Simulation summary

Within HSE06@PBE, Al$_{2}$LaLuO$_{6}$ (R32) (remark: doubtful) is found to have a theoretical minimum direct band gap of 7.126 eV.
AgBr$_{2}$K (P-3m1) (pressurized to 2 GPa) was studied in PBE0, where its theoretical energy gap equals 3.83 eV.
O$_{6}$Sb$_{2}$Sn (R3) was studied in HSE06@PBE, where its theoretical energy gap equals 2.27 eV.
In experiments on Ni (Fm-3m), the ordered moment is 0.62 μB (for Ni, neutron scattering), the shear modulus is 77 GPa (approximate) and the Young's modulus is 200 GPa (fcc, 298 K). Within PBE, nickel (Fm-3m) is found to have a DOS near E$_{F}$ (about ±0.2 eV) of 1.589 states/eV per atom, a ⟨v$_{F}$⟩ of 2.948 10⁵ m/s, a spin polarization P close to the Fermi level of -78.73 %, a largest on-site spin moment of 0.666 μB, a modulus of rigidity (Hill average) of 95.88 GPa and a Young's modulus (Voigt–Reuss–Hill average) of 247.6 GPa.
Within PBE, wurtzite indium monoarsenide ((0001) plane strained biaxially by +2%, remaining dimensions unchanged) is found to have a strain energy per atom of 8.248 meV per atom and a mean biaxial stress (tension positive) of 2.149 GPa.
Within PET-OMat-S (machine-learned potential), LiSb$_{2}$SnTl (P-4m2) is found to have a heat of formation of -0.09 eV/atom.
Within PBEsol, CGe$_{4}$Si$_{7}$ (Cm) is found to have a transverse wave speed c$_{T}$ in a polycrystalline solid of 3.940 km/s and a θ$_{D}$ from elastic constants of 488.5 K.
Within MEAM (force field), L12-ordered Fe$_{3}$Pt (+2.4% (001) biaxial strain) is found to have a strain energy per atom of 4.671 meV per atom and a mean biaxial stress (tension positive) of 2.067 GPa.